Calculated properties

LDA run on InAs (indium arsenide) in P42/mnm finished: computed E_gap = 0.00 eV [experimental value: InAs (zincblende, F-43m): band gap 0.35 eV (300 K)]
MACE-MPA-0 (machine-learned potential) run on epsilon-Ti2N in P42/mnm, -1% biaxial strain in the (110) plane finished: cell volume per atom = 12.1 Å^3/atom [experimental value: unstrained Ti2N (P42/mnm): volume 12.37 Å³/atom (diffraction)]
HSE06 run on Sn2Cd3SSe4 in Imm2, same cell size and shape as Zn2Cd3SSe4 finished: computed E_g^dir = 1.277 eV
r2SCAN run on RbBrCl2 in R-3m finished: hole conductivity effective mass (directional harmonic mean) = 2.005 m_e, G_Hill = 6.29 GPa, aggregate Young's modulus Y (VRH) = 16.41 GPa, single-crystal elastic constant C11 = 22.39 GPa, single-crystal elastic constant C12 = 11.11 GPa
GW (G0W0 from r2SCAN) run on Zn2OS in Cm finished: computed E_g^dir = 2.358 eV
SOGGA run on TiTaMoRu3 intermetallic in P3m1 finished: formation energy from the elements = -0.22 eV/atom
LDA run on BeZnSe2 in Pmc21 finished: cell volume per atom = 18.9 Å^3/atom
HSE06 run on Sr2Pb intermetallic in Fm-3m finished: computed E_gap = 0.76 eV